Calculated properties

| compound | space group | system | functional | remark | result | lab value |
|---|---|---|---|---|---|---|
| VHfO4 | No. 65 | - | r2SCAN meta-GGA | - | magnetic moment 0.17 μB per atom | - |
| Ca2TiZrO6 | P4/mmm | - | r2SCAN meta-GGA | - | elastic constant C33 354.6 GPa; elastic constant C44 81.74 GPa | - |
| HfN | P-6m2 | - | PET-OMAD-S (machine-learned potential) | - | bulk modulus 247 GPa | HfN (rock salt, Fm-3m): bulk modulus = 306 GPa (from single-crystal elastic constants) |
| indium monoselenide | No. 140 | - | r2SCAN meta-GGA | - | volume 28.3 Å³ per atom | - |
| Sn3VS7Se | No. 156 | - | r2SCAN meta-GGA | - | density of states within about 0.4 eV of the Fermi level 0.266 states/eV per atom; spin polarisation near the Fermi level 77.68 %; largest spin moment on one atom 1.420 μB | - |
| BFN | No. 123 | (001) biaxial strain, ε = -1% | DFT (PBEsol) | - | volume 13.1 Å³ per atom | - |
| cubic SRO | No. 221 | at 2.5 gigapascals | HSE06 hybrid DFT | - | largest spin moment on one atom 1.107 μB | SrRuO3 (Pnma) at ambient pressure: ordered moment = 1.4 μB (for Ru, neutron powder diffraction) |
| digallium triselenide | No. 9 | constrained to the Ga2S3 lattice | DFT-LDA | - | mean distance to the nearest neighbour 2.321 Å; mean distance from the Se site to its first shell of neighbours 2.358 Å | - |
| ZnMgSe2 | No. 156 | - | HSE06 hybrid DFT | - | calculated smallest direct gap 2.620 eV | - |
| B2 RuAl | No. 221 | - | revPBE | without LO-TO splitting | highest zone-center phonon 311 cm⁻¹ | - |
| SiGe | No. 12 | (100) biaxial strain, ε = +0.75% | GLLB-SC | - | electron effective mass 0.30 electron masses | - |
| Mo3WC4 | No. 194 | (0001) biaxial strain, ε = -2.4% | DFT (PBEsol) | - | volume 9.9 Å³ per atom | - |
| rock-salt zinc sulphide | No. 225 | - | DFT (PBEsol) | - | formation energy -0.54 eV per atom | ZnS (sphalerite, F-43m): formation enthalpy = -202.9 kJ/mol, or -1.051 eV/atom (298 K) |
| VTaN2 | No. 38 | (001) biaxial strain, ε = +0.8% | r2SCAN meta-GGA | - | lattice constant a 2.887 Å; lattice constant b 5.576 Å; lattice constant c 9.832 Å; density 10.91 g/cm³; mean distance to the nearest neighbour 2.116 Å; shortest distance from N to its first shell of neighbours 2.098 Å | - |
| gallium(III) arsenide | - | at 4 gigapascals | DFT (PBE) | - | lattice constant a 5.662 Å; density 5.293 g/cm³; mean distance to the nearest neighbour 2.452 Å; mean distance from the Ga site to its 4 nearest neighbours 2.452 Å | GaAs (cubic, F-43m) at ambient pressure: density = 5.318 g/cm³ (300 K); GaAs (zincblende, F-43m) at ambient pressure: a = 5.654 Å |
| Zn3HgS3Se | No. 156 | - | WC | - | formation energy -0.61 eV per atom | - |
| AsSbSe2Te | No. 160 | - | MACE-MPA-0+D3(BJ) (machine-learned potential) | - | lowest optical phonon at the zone centre (negative if imaginary) 65.81 cm⁻¹ | - |
| B2 TiRu | Pm-3m | - | DFT (PBE) | - | density of states within about 0.2 eV of the Fermi level 0.273 states/eV per atom; mean Fermi velocity 6.339 10⁵ m/s | - |
| Ti3Co3GeSi2 | P-62m | - | SCAN | - | density of states within about 0.2 eV of the Fermi level 0.565 states/eV per atom; spin polarisation near the Fermi level 10.60 %; largest spin moment on one atom 0.468 μB | - |
| RuIrGeSi | P4mm | - | DFT (PBEsol) | - | volume 13.4 Å³ per atom | - |
| TaLaTe | No. 129 | at 4 gigapascals | MACE-MPA-0 (machine-learned potential) | - | volume 27.9 Å³ per atom | - |
| Na2AgN | No. 123 | - | DFT (PBEsol) | - | volume 23.2 Å³ per atom | - |
| CuCeCaO4 | No. 39 | - | DFT-LDA | - | density of states within about 0.4 eV of the Fermi level 0.354 states/eV per atom | - |
| Zn5S3Te2 | I4/mmm | - | PET-OMat-S (machine-learned potential) | without LO-TO splitting | highest zone-center phonon 289 cm⁻¹ | - |
| Mn2Cd2SeTe3 | No. 156 | - | SevenNet-l3i5 (machine-learned potential) | - | lowest optical phonon at the zone centre (negative if imaginary) 26.46 cm⁻¹ | - |
| SiGe5N8 | No. 6 | (001) biaxial strain, ε = +1.6% | HSE06@PBE | - | calculated smallest direct gap 3.840 eV | - |
| Nb2AsP | Imm2 | - | DFT-LDA | - | longest distance from P to its first shell of neighbours 2.532 Å | - |
| MoGa4 | Immm | - | r2SCAN meta-GGA | doubtful | density of states within about 0.2 eV of the Fermi level 0.184 states/eV per atom | - |
| CaLu2CrO6 | R-3 | - | MACE-MPA-0 (machine-learned potential) | - | volume 12.8 Å³ per atom | - |
| AlPtBa | No. 187 | - | DFT (PBEsol) | doubtful | mean Fermi velocity 3.763 10⁵ m/s | - |
| InGa2Al3N6 | P3m1 | -3% uniaxial strain along [0001], other dimensions held | DFT (PBEsol) | - | mean distance to the nearest neighbour 1.902 Å; shortest distance from N to its first shell of neighbours 1.849 Å; longest distance from N to its first shell of neighbours 2.141 Å | - |
| HgPb2B2O6 | No. 166 | - | r2SCAN meta-GGA | doubtful | hole mass (harmonic mean over directions) 0.987 m_e | - |